First-principles data

With r²SCAN+D3(BJ), we obtain for Y2S2Se (R-3m, #166) (in the unit cell of Bi2S2Se) a theoretical smallest direct gap of 3.270 eV.
With HSE06, we obtain for ordered Ga0.2Al0.8N (I4/m, #87) (uniaxial ε_[100] = -4.5%, ε_⊥ = 0) a theoretical smallest direct gap of 5.707 eV, a hole mass (harmonic mean over directions) of 0.584 m_e, an energy relative to the unstrained cell of 31.66 meV/atom and a uniaxial stress, positive in tension of -28.61 GPa.
With HISS, we obtain for C12H12N2Te2 (P-1, #2) (at 6 GPa) a theoretical smallest direct gap of 2.014 eV and a hole mass (harmonic mean over directions) of 0.776 m_e.
With HSE12s, we obtain for C17H10N5O8Se4 (P-1, #2) a theoretical smallest direct gap of 0.988 eV.
Calculations on sulphur (P21/c, #14) with rev-vdW-DF2 yield a theoretical smallest direct gap of 2.186 eV.
Calculations on Sr2CaSe3 (Cmcm, #63) ([001], [010] shear strain component = +2.25%) with HSEsol yield a theoretical smallest direct gap of 2.638 eV.
Calculations on InGa7Se7S (P3m1, #156) with PBEsol+D3(BJ) yield a theoretical smallest direct gap of 0.872 eV.
Calculations on cubic perovskite strontium hafnium oxide with WC yield a theoretical smallest direct gap of 3.901 eV. Experiment gives SrHfO3 (Pnma) a band gap of 6.1 eV (film, spectroscopic ellipsometry).
Calculations on ordered GaAs0.4Sb0.6 (I-4m2, #119) (+2.4% uniaxial strain parallel to [110]) with GW (G₀W₀@r²SCAN) yield a theoretical smallest direct gap of 0.807 eV.
With r²SCANh, we obtain for In5AlN6 (Pm, #6) a theoretical smallest direct gap of 0.942 eV.
Calculations on BiPTe3 (R3m) with HISS+SOC yield a theoretical smallest direct gap of 0.252 eV.
Calculations on HfSnPtSe6 (R3) (at 4 GPa) with TM yield a theoretical smallest direct gap of 1.061 eV.